rock-salt TaC (space group Fm-3m), at 5 GPa | DFT-r2SCAN (remark: without LO-TO splitting) | highest zone-center phonon frequency: 557 cm-1
zincblende BP, under uniaxial strain of +0.8% in the [001] direction | GW (G0W0 from PBE) | calculated band gap: 1.86 eV; vs experiment: unstrained BP (F-43m): band gap 2.2 eV (powder, optical spectroscopy)
B1 PbS | DFT-PBEsol | Poisson's ratio (Hill average): 0.268 | longitudinal speed of sound in a polycrystal: 3.668 km/s | transverse speed of sound in a polycrystal: 2.067 km/s | elastic Debye temperature: 231.9 K; vs experiment: Poisson's ratio 0.28 (rock salt, ultrasonic sound velocity), longitudinal speed of sound 3.649 km/s (295 K, Voigt-Reuss-Hill average of measured elastic constants), transverse speed of sound 1900 m/s, or 1.9 km/s (300 K, ultrasonic pulse-echo), Debye temperature 228 K
MgBe2P2 (space group P-3m1) | HSEsol | calculated smallest direct gap: 3.473 eV
HgCaO2 (space group R-3m) | DFT-PBEsol | calculated smallest direct gap: 2.859 eV
Hg2CdLa3 (space group P-3m1) | DFT (LDA) | calculated band gap: 0.00 eV
AlBPSb (space group P3m1), under uniaxial strain of +0.8% in the [0001] direction | DFT-r2SCAN | volume: 19.6 Å³/atom
VP2 (space group P6/mmm) | DFT-PBEsol (remark: doubtful: the cell is unstable against strain in DFT) | elastic constant C11: 136.6 GPa | elastic constant C12: 154.1 GPa | elastic constant C13: 107.9 GPa | elastic constant C33: 256.8 GPa | elastic constant C44: -99.09 GPa